Simulation summary

| Crystal | Symmetry | Case | experiment | Method | Remark | Result |
|---|---|---|---|---|---|---|
| Ga2 S1 Se1 | P-6m2 | -2.4% biaxial strain parallel to (0001) | - | r²SCAN+rVV10 | - | strain normal to the (0001) plane 1.464 % |
| Ba1 Bi1 Na1 O6 Zr1 | F-43m | +0.5% biaxial strain parallel to (001) | - | vdW-DF-C09 | doubtful | mean electron mass 0.33 m_e |
| Ge4 Si1 Sn3 | P3m1 | +1.5% biaxial strain parallel to (0001) | - | GFN1-xTB (tight binding) | - | energy relative to the unstrained cell 4.421 meV/atom; mean in-plane stress, positive in tension 1.634 GPa |
| Ge1 La2 O7 Si1 | Cm | cell parameters taken from In2GeSiO7 | - | DFT (r2SCAN) | - | mean distance to the nearest neighbour 1.770 Å; mean distance from the La site to its 6 nearest neighbours 2.358 Å |
| HfTiZr2O8 | I-42m | +2.25% biaxial strain in the (001) plane, other dimensions held | - | DFT (r2SCAN) | without LO-TO splitting | top optical phonon 719 cm-1 |
| NaGaTe2 | - | sheet | - | PBE+D3 | doubtful | density of states within about 0.2 eV of the Fermi level 0.319 states/eV per atom |
| Li2MnCl4 | Cmmm | - | - | DFT (PBE) | - | net moment 0.71 μB/atom |
| B1 TiC | - | - | - | optB88-vdW | - | density of states within about 0.2 eV of the Fermi level 0.145 states/eV per atom |
| Mo3 N4 W1 | P63mc | -1% biaxial strain parallel to (0001) | - | PET-MAD-S 1.6 (machine-learned potential) | - | energy relative to the unstrained cell 2.889 meV/atom; mean in-plane stress, positive in tension -4.713 GPa |
| Bi1 Sb1 Te3 | R3m | - | - | PBE+D3(BJ) | - | volume 32.6 Å³/atom |
| Al2 Co3 Ge1 O8 | Imm2 | [100] axis strained uniaxially by -2.25% | - | DFT (r2SCAN) | doubtful | volume 9.7 Å³/atom |
| ZrPtSi | Pnma | - | - | PET-MAD-S 1.6 (machine-learned potential) | - | shear modulus (Hill average) 81.49 GPa; Young's modulus (Hill average) 209.9 GPa |
| NaNb4O5F | P4/mmm | +2% biaxial strain in the (001) plane | - | DFT (PBEsol) | - | volume 13.1 Å³/atom |
| Cd1 Cl4 Hg1 | C2/m | - | - | DFT-LDA | - | lowest optical phonon at the zone centre (negative if imaginary) 38.62 cm⁻¹ |
| Mo1 S2 Se2 W1 | P-6m2 | - | Mo1 S2 Se2 W1 (alloy, P63/mmc): optical gap = 1.74 eV (nanostructure, UV-Vis absorbance) | HSE06@PBE | - | computed band gap 1.16 eV |
| Pb1 Pd3 S4 | Pmmm | - | - | DFT (PBEsol) | - | density of states within about 0.2 eV of the Fermi level 0.359 states/eV per atom |
| Au1 Pt7 | Fm-3m | - | - | DFT (PBEsol) | - | density of states within about 0.2 eV of the Fermi level 1.504 states/eV per atom |
| Cd2Hg2S3Se | P3m1 | - | - | DFT (PBE) | - | volume 27.4 Å³/atom |
| wurtzite SnC | P63mc | - | - | GLLB-SC | - | mean electron mass 0.08 m_e |
| As1 Mn1 P4 | Pna21 | - | - | DFT (PBE) | - | largest spin moment on one atom 0.000 μB |
| Ag2TaNbO6 | R3 | at 6 GPa | - | DFT (PBEsol) | - | computed smallest direct gap 1.588 eV |
| Fe1 Ni1 Pd1 Pt1 | P4/mmm | +2.4% biaxial strain parallel to (001) | - | EAM (force field) | - | energy relative to the unstrained cell 5.513 meV/atom; mean in-plane stress, positive in tension 2.534 GPa |
| I1 Na3 S1 | R3m | - | - | PW91 | - | volume 30.3 Å³/atom |
| hexagonal close-packed Ru | - | pressure: 6 GPa | - | DFT (PBEsol) | - | density of states within about 0.2 eV of the Fermi level 0.746 states/eV per atom; mean Fermi velocity 7.155 10⁵ m/s |
| Al1 Ga3 In2 N6 | P31m | - | - | DFT (PBEsol) | - | computed smallest direct gap 1.227 eV |
| Hf1 O6 Pb1 Sr1 Ti1 | Pmmm | +3% biaxial strain parallel to (001) | - | DFT (PBEsol) | - | hole mass (harmonic mean over directions) 0.480 m_e; energy relative to the unstrained cell 22.23 meV/atom; mean in-plane stress, positive in tension 9.050 GPa |
| Cd1 O6 Sn1 Ti2 | R3 | - | - | DFT-LDA | - | computed band gap 1.38 eV |
| As3 I3 Sb4 | C2/m | +2% biaxial strain parallel to (001) | - | DFT-LDA | - | density of states within about 0.2 eV of the Fermi level 0.448 states/eV per atom; energy relative to the unstrained cell 4.105 meV/atom; mean in-plane stress, positive in tension 1.140 GPa |
| InGaTe2 | - | sheet | - | HSEsol | - | computed band gap 1.97 eV |
| Se1 Te1 Zn2 | P-4m2 | - | ZnSe0.5Te0.5 (alloy, F-43m): band gap = 2.3 eV | hybrid DFT (HSE06) | - | computed smallest direct gap 1.822 eV |
| C3 N1 Zr4 | R-3m | -1.5% biaxial strain parallel to (0001) | - | WC | - | computed band gap 0.00 eV |
| BiScAl2O6 | I-42m | at 2 GPa | - | MACE-MPA-0 (machine-learned potential) | - | volume 10.3 Å³/atom |